Simulation summary

Q: What does PBEsol give for trigonal BeCdNF in P3m1 (at 5 GPa)?
A: The average DOS within approximately ±0.2 eV of the Fermi level is 0.207 states/eV per atom.

Q: What does LDA give for cubic ScPd2In in Fm-3m (on the lattice of ScAg2In)?
A: The average DOS within approximately ±0.2 eV of the Fermi level is 0.515 states/eV per atom and the mean carrier speed at the Fermi energy is 6.347 10⁵ m/s.

Task: estimate the optB88-vdW result for rhombohedral W2Co3Ag in R-3m (on the lattice of Ti2Co3Ag).
Answer: average DOS within approximately ±0.2 eV of the Fermi level 1.536 states/eV per atom, spin polarization near EF -31.04 % and maximum local spin moment 1.423 μ_B

Task: estimate the LDA result for monoclinic Hf5C3Al2 in C2/m (at 3 GPa).
Answer: average DOS within approximately ±0.2 eV of the Fermi level 0.241 states/eV per atom

Task: estimate the PBEsol result for tetragonal TiMoRu2 in P4/mmm (on the lattice of TiTaRu2).
Answer: average DOS within approximately ±0.2 eV of the Fermi level 0.900 states/eV per atom and mean carrier speed at the Fermi energy 3.289 10⁵ m/s

Task: estimate the PBE result for hexagonal TaGaP in P-62m (+1.5% uniaxial strain along [0001]).
Answer: average DOS within approximately ±0.2 eV of the Fermi level 0.483 states/eV per atom, strain energy 1.260 meV/atom and uniaxial stress (tension positive) 1.728 GPa

Q: What does r²SCAN give for InAlO3 in Pm-3m?
A: The average DOS within approximately ±0.2 eV of the Fermi level is 0.162 states/eV per atom, the VRH shear modulus G is 103.2 GPa, the Hill-averaged Young's modulus is 265.2 GPa, the elastic modulus C11 is 324.9 GPa, the elastic modulus C12 is 146.0 GPa and the elastic modulus C44 is 113.5 GPa.

Task: estimate the r²SCAN result for rhombohedral Co3Sn2 in R-3m (+1.5% biaxial strain in the (0001) plane).
Answer: average DOS within approximately ±0.2 eV of the Fermi level 0.662 states/eV per atom, spin polarization near EF -44.48 % and maximum local spin moment 1.478 μ_B

Task: estimate the PBE result for tetragonal Cr2Fe2C in P4/mmm (remark: doubtful).
Answer: average DOS within approximately ±0.2 eV of the Fermi level 0.884 states/eV per atom

Task: estimate the LDA result for orthorhombic HfTa in Cmmm.
Answer: average DOS within approximately ±0.2 eV of the Fermi level 1.599 states/eV per atom and mean carrier speed at the Fermi energy 4.324 10⁵ m/s

Q: What does PBEsol give for cubic MnRu2Ge in Fm-3m (remark: not the ground state)?
A: The average DOS within approximately ±0.2 eV of the Fermi level is 0.611 states/eV per atom, the mean carrier speed at the Fermi energy is 3.021 10⁵ m/s, the spin polarization near EF is 93.32 % and the maximum local spin moment is 2.910 μ_B.
Measurements on it find an ordered moment of 3.8 μB (for Mn, neutron diffraction).

Q: What does r²SCAN give for tetragonal TiWN in P4/nmm?
A: The average DOS within approximately ±0.2 eV of the Fermi level is 0.859 states/eV per atom.

Task: estimate the PBEsol result for Ir2GeSi in Pmn21 (-1% uniaxial strain along [100]).
Answer: average DOS within approximately ±0.2 eV of the Fermi level 0.449 states/eV per atom, strain energy 0.150 meV/atom and uniaxial stress (tension positive) -0.592 GPa

Q: What does r²SCAN give for trigonal RuIrAgCu in P3m1?
A: The average DOS within approximately ±0.2 eV of the Fermi level is 0.770 states/eV per atom and the mean carrier speed at the Fermi energy is 4.711 10⁵ m/s.

Task: estimate the WC result for TaNbC2 in P4/mmm (-0.75% uniaxial strain along [110]).
Answer: average DOS within approximately ±0.2 eV of the Fermi level 0.336 states/eV per atom, mean carrier speed at the Fermi energy 8.603 10⁵ m/s, strain energy 1.058 meV/atom and uniaxial stress (tension positive) -4.604 GPa

Q: What does PBE give for YIn2GaN4 in I4/mmm (remark: doubtful)?
A: The average DOS within approximately ±0.2 eV of the Fermi level is 0.007 states/eV per atom.

Q: What does LDA give for Ge2Ti2Te5 in P-3m1 (+2% uniaxial strain along [11-20])?
A: The average DOS within approximately ±0.2 eV of the Fermi level is 0.765 states/eV per atom.

Q: What does WC give for MoAg in Cmmm?
A: The average DOS within approximately ±0.2 eV of the Fermi level is 0.693 states/eV per atom and the mean carrier speed at the Fermi energy is 5.624 10⁵ m/s.

Q: What does r²SCAN give for SbO2 in Fm-3m?
A: The average DOS within approximately ±0.2 eV of the Fermi level is 0.464 states/eV per atom and the mean carrier speed at the Fermi energy is 3.896 10⁵ m/s.

Q: What does PBE give for TaNbCr3Mn in R3m?
A: The average DOS within approximately ±0.2 eV of the Fermi level is 1.391 states/eV per atom.

Task: estimate the PBE result for cubic HfRu3 in Pm-3m.
Answer: average DOS within approximately ±0.2 eV of the Fermi level 1.194 states/eV per atom, mean carrier speed at the Fermi energy 4.284 10⁵ m/s and maximum local spin moment 0.000 μ_B

Q: What does vdW-DF-cx give for orthorhombic ordered Ta0.2Nb0.8 in Fmmm?
A: The average DOS within approximately ±0.2 eV of the Fermi level is 1.488 states/eV per atom.

Q: What does WC give for trigonal CrVBi2 in P-3m1 (+1.6% biaxial strain in the (0001) plane)?
A: The average DOS within approximately ±0.2 eV of the Fermi level is 0.865 states/eV per atom, the spin polarization near EF is 65.87 % and the maximum local spin moment is 3.455 μ_B.

Task: estimate the LDA result for orthorhombic ordered Zr0.5Ti0.5Si in Pmm2 (at 10 GPa).
Answer: average DOS within approximately ±0.2 eV of the Fermi level 0.480 states/eV per atom

Q: What does WC give for hexagonal YPtAl in P-62m (remark: doubtful)?
A: The average DOS within approximately ±0.2 eV of the Fermi level is 0.725 states/eV per atom.

Task: estimate the PBEsol result for L12 Fe3Ni.
Answer: average DOS within approximately ±0.2 eV of the Fermi level 1.430 states/eV per atom, spin polarization near EF 19.28 % and maximum local spin moment 1.779 μ_B

Task: estimate the LDA result for dhcp Au.
Answer: average DOS within approximately ±0.2 eV of the Fermi level 0.280 states/eV per atom

Task: estimate the vdW-DF-C09 result for a sheet of SrSbSe2Br.
Answer: average DOS within approximately ±0.2 eV of the Fermi level 0.380 states/eV per atom

Task: estimate the RPBE result for hexagonal LiAg2 in P-62m (-2.4% uniaxial strain along [1-100]) (remark: doubtful: the k-mesh, or the interpolation on it, may be too coarse).
Answer: average DOS within approximately ±0.2 eV of the Fermi level 0.255 states/eV per atom

Task: estimate the r2SCAN+rVV10 result for HfTa4C2N3 in R3m (at 8 GPa) (remark: doubtful).
Answer: average DOS within approximately ±0.2 eV of the Fermi level 0.270 states/eV per atom

Task: estimate the r²SCAN result for tetragonal NaSb in P4/mmm.
Answer: average DOS within approximately ±0.2 eV of the Fermi level 0.282 states/eV per atom and mean carrier speed at the Fermi energy 12.26 10⁵ m/s

Q: What does r2SCAN+rVV10 give for hexagonal Fe6GaBi in P-6m2?
A: The average DOS within approximately ±0.2 eV of the Fermi level is 0.532 states/eV per atom, the spin polarization near EF is -38.03 % and the maximum local spin moment is 2.746 μ_B.